DFT results

Task: estimate the PBE result for ZrGeSi4N8 (Pm) (+2% uniaxial strain along [001]).
Answer: d_max from Ge to its first coordination shell 1.918 Å and average lateral strain -0.602 %

Q: What does PBEsol give for AlMn2SmAs (I4mm)?
A: The crystallographic density Dx is 7.101 g/cm³, the mean nearest-neighbor separation is 2.542 Å, the lattice constant a is 3.939 Å, the unit-cell parameter c is 10.91 Å and the mean Sm-site bond distance (CN = 16) is 3.226 Å.

Task: estimate the r2SCAN result for FeZnCsF6 (Imma).
Answer: largest atomic spin magnetic moment 4.270 μ_B

Q: What does PBEsol give for Ge3Si3N8 (C2) (under uniaxial strain of -1% in the [001] direction)?
A: The lattice constant a is 9.337 Å, the lattice constant b is 6.660 Å, the unit-cell parameter c is 6.512 Å, the crystallographic density Dx is 4.728 g/cm³, the mean nearest-neighbor separation is 1.761 Å and the min. Ge–1NN distance is 1.831 Å.

Task: estimate the PET-OMat-S (machine-learned potential) result for RbGaO2 (Fd-3m) (-1% biaxial strain in the (001) plane).
Answer: V/N 18.8 Å^3/atom

Task: estimate the PBE result for Mg5S2SeTe2 (I-4m2).
Answer: ΔEf -1.13 eV atom⁻¹

Task: estimate the r2SCAN result for W2NbGe3Si3 (I4mm).
Answer: density of states within about 0.2 eV of the Fermi energy 0.234 states/eV per atom

Q: What does r2SCAN give for Mo2Ti2CN3 (Imm2)?
A: The density of states within about 0.2 eV of the Fermi energy is 0.347 states/eV per atom.

Q: What does PET-OMat-S (machine-learned potential) give for GeHf2N4 (Pm)?
A: The V/N is 15.4 Å^3/atom.

Q: What does GW (G₀W₀@PBE) give for CaI2 (Pnnm)?
A: The calculated minimum direct band gap is 5.786 eV.

Q: What does PBE give for PbGeSSe (R3m)?
A: The ΔEf is -0.37 eV atom⁻¹.

Q: What does PW91 give for TiWTa2O8 (Pm)?
A: The density of states within about 0.4 eV of the Fermi energy is 0.478 states/eV per atom.

Task: estimate the PBE result for NbMn2Al (Fm-3m) (+1% biaxial strain in the (001) plane, other dimensions held).
Answer: total magnetic moment per atom 0.50 Bohr magnetons per atom

Task: estimate the PBEsol result for a two-dimensional (2D) nanosheet of TaSe2.
Answer: E_vac − EF 5.49 eV

Task: estimate the PBE result for Ta3VO10 (Amm2) (+1.5% biaxial strain in the (100) plane).
Answer: d_max from V to its first coordination shell 1.991 Å and strain perpendicular to the (100) plane -0.117 %

Task: estimate the PET-MAD-S 1.6 (machine-learned potential) result for SrMg2Al (P4/mmm).
Answer: ΔEf 0.03 eV atom⁻¹

Q: What does PBE+U give for V2CaGeO6 (Cc)?
A: The V/N is 12.6 Å^3/atom.

Q: What does PBE give for SiZrCN (P4/mmm)?
A: The θD from the mean sound velocity is 776.0 K.

Q: What does PBE give for cubic TiPbO3 (optimized from Pm-3m input geometry) (remark: without LO-TO splitting)?
A: The highest optical phonon frequency at Γ is 462 1/cm.
When TiPbO3 (tetragonal perovskite, P4mm) is measured, the highest zone-centre phonon is 626.8 cm⁻¹ (ceramic, 300 K, unpolarised Raman).

Task: estimate the LDA result for InBr3 (P6_3/m) (using the LaBr3 cell parameters).
Answer: calculated energy band gap 0.00 eV

Task: estimate the PBE result for TiGeSi (F222).
Answer: V/N 15.2 Å^3/atom

Task: estimate the vdW-DF-cx result for TaVSe5 (I4mm) (at 1.5 GPa).
Answer: total magnetic moment per atom 0.02 Bohr magnetons per atom

Task: estimate the PET-OMAD-S (machine-learned potential) result for ScTaC2 (R-3m) (+1.6% biaxial strain in the (0001) plane, other dimensions held).
Answer: elastic strain energy 9.885 meV atom⁻¹ and mean in-plane stress σ∥ (positive = tensile) 8.454 GPa

Task: estimate the PBE result for a two-dimensional (2D) nanosheet of Sc2SeTe2 (in-plane uniaxial ε = -1.2%, ⊥ shortest lattice translation).
Answer: calculated minimum direct band gap 1.048 eV